Computed values

hybrid DFT (HSE06) run on monoclinic Na2In2S3 (space group #12) finished: calculated smallest direct gap = 2.31 eV, calculated band gap in the presence of spin-orbit coupling = 2.31 eV
hybrid DFT (HSE06) run on triclinic NbV5(PO4)6 (space group #1) finished: calculated smallest direct gap = 1.86 eV
hybrid DFT (HSE06) run on monoclinic TlCuVCl5 (space group #15) finished: calculated smallest direct gap = 1.79 eV, calculated band gap in the presence of spin-orbit coupling = 1.76 eV
hybrid DFT (HSE06) run on monoclinic Rb3CePm2S6 (space group #12) (remark: 4f levels left out) finished: calculated smallest direct gap = 2.89 eV
GW (G0W0 from r²SCAN) run on CdCl2-type NiI2 finished: calculated smallest direct gap = 2.35 eV, calculated band gap in the presence of spin-orbit coupling = 1.82 eV, QP renormalization factor Z_VBM = 0.75, quasiparticle renormalization factor Z at the CBM = 0.64 [experiment: band gap 1.58 eV (7 K, photocurrent spectroscopy); NiI2 (P-3m1): band gap 1.76 eV (film, 2 layers, 2 K, scanning tunnelling spectroscopy)]
hybrid DFT (HSE06) run on tetragonal FeTiMoO6 (space group #102) finished: calculated smallest direct gap = 1.20 eV
hybrid DFT (HSE06) run on orthorhombic Hg3CdTe4 (space group #31) finished: calculated smallest direct gap = 0.38 eV, calculated band gap in the presence of spin-orbit coupling = 0.08 eV, calculated smallest same-k valence-to-conduction gap with SOC = 0.08 eV
hybrid DFT (HSE06) run on cubic Fe2HfSi (space group #225) finished: calculated smallest direct gap = 2.05 eV, calculated band gap in the presence of spin-orbit coupling = 1.95 eV, calculated smallest same-k valence-to-conduction gap with SOC = 1.98 eV
hybrid DFT (HSE06) run on ZnVMoO4 (space group C2/c) finished: calculated smallest direct gap = 2.21 eV
hybrid DFT (HSE06) run on trigonal Rb3TlMn2Cl9 (space group #164) finished: calculated smallest direct gap = 0.64 eV
r²SCAN+rVV10 run on CeYBr3 (space group C2/m) finished: calculated smallest direct gap = 0.46 eV
hybrid DFT (HSE06) run on orthorhombic CsTbCdSe3 (space group #63) (remark: 4f levels left out) finished: calculated smallest direct gap = 3.10 eV [experiment: band gap 2.67 eV (single crystal, (010) face)]
GW (G0W0 from r²SCAN) run on orthorhombic Ca2Ga2O5 (space group #46) finished: calculated smallest direct gap = 4.79 eV, QP renormalization factor Z_VBM = 0.79, quasiparticle renormalization factor Z at the CBM = 0.84, calculated band gap in the presence of spin-orbit coupling = 4.79 eV, calculated smallest same-k valence-to-conduction gap with SOC = 4.79 eV
hybrid DFT (HSE06) run on monoclinic CaLa3Co2O8 (space group #8) finished: calculated smallest direct gap = 1.78 eV
hybrid DFT (HSE06) run on Rb3ScAs2 (space group Ibam) finished: calculated smallest direct gap = 1.27 eV, calculated band gap in the presence of spin-orbit coupling = 1.26 eV
hybrid DFT (HSE06) run on orthorhombic Rb2VF6 (space group #71) finished: calculated smallest direct gap = 3.32 eV
hybrid DFT (HSE06) run on ZrSn(PO4)2 (space group C2/m) finished: calculated smallest direct gap = 5.10 eV, calculated band gap in the presence of spin-orbit coupling = 4.92 eV, calculated smallest same-k valence-to-conduction gap with SOC = 5.02 eV
hybrid DFT (HSE06) run on trigonal MgMnIrO6 (space group #163) finished: calculated smallest direct gap = 0.81 eV
r²SCAN+rVV10 run on monoclinic Tl3NdEr2S6 (space group #12) (remark: 4f levels left out) finished: calculated smallest direct gap = 2.08 eV, calculated band gap in the presence of spin-orbit coupling = 1.65 eV, calculated smallest same-k valence-to-conduction gap with SOC = 1.91 eV
hybrid DFT (HSE06) run on monoclinic PdSb2S4 (space group #14) finished: calculated smallest direct gap = 1.64 eV, calculated band gap in the presence of spin-orbit coupling = 1.40 eV, calculated smallest same-k valence-to-conduction gap with SOC = 1.63 eV
hybrid DFT (HSE06) run on monoclinic Rb5NpS6 (space group #12) finished: calculated smallest direct gap = 1.83 eV, calculated band gap in the presence of spin-orbit coupling = 1.45 eV, calculated smallest same-k valence-to-conduction gap with SOC = 1.52 eV
hybrid DFT (HSE06) run on CaLaCr2O6 (space group Pmn21) finished: calculated smallest direct gap = 1.68 eV
hybrid DFT (HSE06) run on K3Ir2H9 (space group P63/mmc) finished: calculated smallest direct gap = 3.51 eV, calculated band gap in the presence of spin-orbit coupling = 3.45 eV, calculated smallest same-k valence-to-conduction gap with SOC = 3.45 eV
hybrid DFT (HSE06) run on tetragonal CsMgSb (space group #129) finished: calculated smallest direct gap = 1.43 eV, calculated band gap in the presence of spin-orbit coupling = 1.11 eV, calculated smallest same-k valence-to-conduction gap with SOC = 1.21 eV